Within DFT-HSE06, Ca2SrONF (Pnma) is found to have a calculated Eg^dir of 1.81 eV, a calculated fundamental gap including spin–orbit effects of 1.80 eV and a decomposition energy (negative if stable) of 83 meV per atom.

AgRbTe (Pmma) was studied in the study of doping limits (r2SCAN, against HSE06's band edges), where its p-type pinning level E_pin − E_VBM equals 0.18 eV, its E_CBM − E_pin for n-type doping equals 0.55 eV and its doping limit (lesser of n-type and p-type) equals 0.18 eV.

Within DFT-r2SCAN, the (20-21) surface of MgZn2O3 (P61) (remark: may be polar) is found to have a surface formation energy of 1.56 J/m².

Within DFT-r2SCAN, LiLuMgN2 (P3m1) is found to have a magnetization M of 0.00 μB per atom.

Within the study of doping limits (r2SCAN, against HSE06's band edges), LuIn3O6 (Ia-3) is found to have a p-type pinning level E_pin − E_VBM of 0.93 eV and an E_CBM − E_pin for n-type doping of -1.30 eV.

Within DFT-r2SCAN, Cu4Ge3O8(AsO4) (Pmm2) is found to have a heat of formation of -1.25 eV per atom.

Within DFT-HSE06, ordered Ga0.5Al0.5Te (P-6m2) is found to have a calculated band-gap energy of 1.08 eV.

Within r2SCAN+rVV10, Ir2SrAs2 (P3_221) is found to have a bulk modulus of 120 GPa.

Within DFT-r2SCAN, Nb6CoGa3 (Amm2) is found to have a magnetization M of 0.00 μB per atom.

Y2NF3 (I-42d) was studied in an estimate of Ce³⁺'s light (r2SCAN+U ΔSCF and a learned potential's force constants), where its estimated Stokes shift of the Ce³⁺ emission equals 0.18 eV and its predicted full width at half maximum of each of the two Ce³⁺ emission sub-bands at 300 K equals 181 meV.

Hf3NiCa4O12 (P-1) (element: O) was studied in DFT-r2SCAN, where its surface oxygen vacancy formation energy equals -0.16 eV.

the Hf11N12(0001) surface (R-3m) was studied in DFT-r2SCAN, where its H2O adsorption energy ΔE_ads in the molecular state from r2SCAN equals -0.36 eV.

the AlPt8(3 0 1) surface (I4/mmm) was studied in DFT-r2SCAN (remark: on (301), O next to Al, H to Pt), where its kinetic barrier to dissociation of surface-bound H2O with the r2SCAN meta-GGA equals 0.46 eV, its r2SCAN saddle-point energy for H2O dissociation equals -0.32 eV and its E_ads(dissociated H2O, adjacent fragments, r2SCAN) equals -0.74 eV.

TaSbO4 (P-1) was studied in DFT-r2SCAN, where its volume per atom equals 13.8 Å³/atom. When TaSbO4 (Pnna) is measured, the volume is 13.37 Å³/atom (diffraction).

Within DFT-r2SCAN, ZnPt2Fe (P4/mmm) is found to have a shear modulus μ of 83 GPa and a Young modulus of 220 GPa.

K3CuF6 (Ia-3) was studied in DFT-r2SCAN, where its calculated band-gap energy equals 2.28 eV.